At the r2SCAN level, Co1 Ge2 Sc2 in C2/m shows a hyperbolic window width ΔE of 0.00 eV, a chroma in the L*a*b* color space of 4, a lightness L* of 74, a red–green coordinate a* of -2, a b* of 3 and a lowest plasma energy ħω_p over all polarisations of 1.30 eV.
According to r²SCAN+rVV10, BaCu in P63/mmc has a bulk modulus K of 18 GPa.
According to r2SCAN, NiInF6 in P-1 has a largest atomic magnetic moment of 0.87 μB, a spontaneous magnetization of 0.12 T and a FM stabilisation energy against the most favourable competing order of 68 meV per magnetic atom.
According to Boltzmann equation in r²SCAN+U, Ca2 Ni3 O8 in C2/m has a κC/(κP + κC) at room temperature (r2SCAN+U phonon BTE) of 1.22 %, a κL,max/κL,min at room temperature from the r²SCAN+U phonon BTE of 1.59, a lattice thermal conductivity along the least conductive direction at room temperature (BTE, r2SCAN+U) of 14.81 W/(m·K), an average frequency-normalised phonon broadening at room temperature from r2SCAN+U Boltzmann transport calculations of 0.64 % and an orientation-averaged phonon thermal conductivity at room temperature from r²SCAN+U Boltzmann transport calculations of 19.84 W/(m·K).
At the r2SCAN level, B4 W1 in P6_3/mmc shows a bulk modulus K of 305 GPa. In experiments on B4 W1 (hexagonal hP10, P63/mmc), the bulk modulus is 262.5 GPa (single crystal, 295 K, single-crystal X-ray diffraction under pressure to 54 GPa).
At the r2SCAN level, the (0001) surface of O12 Y6 Zr1 in R-3 shows a specific surface energy of 0.9 J/m^2.
According to r²SCANh, of the electrons alone, at long wavelengths, Ga1 Ge1 O3 in P-31m has a birefringence Δn of 0.064 and an index of refraction (n) of 1.880.
According to r²SCAN+rVV10, with independent particles, rhombohedral graphite (C) in R-3m has an Im(ñ) of the film at 248 nm of 1.54 and a refractive index n of the film at 248 nm of 1.33.
At the r2SCAN level, C4 Hf4 Zr1 in I4/m shows an average volume per atom of 14 Å3/atom.
According to r2SCAN, layered α-LiAlO2 has a ρ_calc of 3.41 g/cc and a formation energy with respect to competing phases of -80 meV per atom. Experiment gives it a density of 3.41 g/cm³ (α).
At the r2SCAN level, TaNbB3 in Cmcm shows a ρ_calc of 10.16 g/cc, a formation energy with respect to competing phases of -4 meV per atom, an E_coh of 7.41 eV per atom and a density of states at the Fermi level of 0.26 per eV per atom.
According to r2SCAN, Ca1 O3 Pb2 in Pnma has a calculated bandgap energy of 2.0 eV.
According to r2SCAN, Ba1 Nd2 S5 Zn1 in I4/mcm (remark: 4f moments left out) has a net magnetization of 0.0 μB/atom.
At the r2SCAN level, the (201) surface of Ge2 O5 Sr1 in Pbam shows a specific surface energy of 0.9 J/m^2.
At the r2SCAN level, Pd1 Pu1 Si3 in I4mm shows a formation energy per atom of -0.6 eV per atom.
According to r2SCAN, Cs1 Nb4 O6 in P4/mmm has a modulus of rigidity (G) of 115 GPa and a modulus of elasticity in tension of 288 GPa.
At the r2SCAN level, the (017) surface of Nb3B4 in Immm shows an E_vac − EF of 4.1 eV. As measured, Nb3B4 (Immm) has a work function of 3.89 eV (298 K).
At the HSEsol level, In4 Se8 Sn1 in R3m shows a calculated direct band gap of 0.57 eV, a calculated band-gap energy (incl. SOC) of 0.39 eV, a ρ_calc of 5.86 g/cc and a formation energy with respect to competing phases of 19 meV per atom.
According to HSE06, B1 Mg2 N3 Zn1 in P6_3/mmc has a calculated direct band gap of 2.09 eV, a ρ_calc of 3.26 g/cc and a formation energy with respect to competing phases of 36 meV per atom.
According to r2SCAN, Al9 Ba1 Fe2 in P6/mmm has a formation energy per atom of -0.3 eV per atom.
According to r2SCAN, TaNb3C4 in Cmmm has an average volume per atom of 11 Å3/atom.
At the r2SCAN level, hexagonal GaN shows a formation energy per atom of -0.7 eV per atom. In the lab, it shows a formation enthalpy of -160 kJ/mol (298 K, thermochemical tables).
According to the Bethe-Salpeter equation for an X-ray absorption spectrum (on r²SCAN's bands), Ca2Ga2SiO6(OH)2 in I-42m has a σ_abs at the first O K-edge XAS peak (BSE) of 1.82 Mb.
At the r2SCAN level, the (110) surface of Hf2 Nb1 Sn1 in Cmcm shows a specific surface energy of 1.5 J/m^2.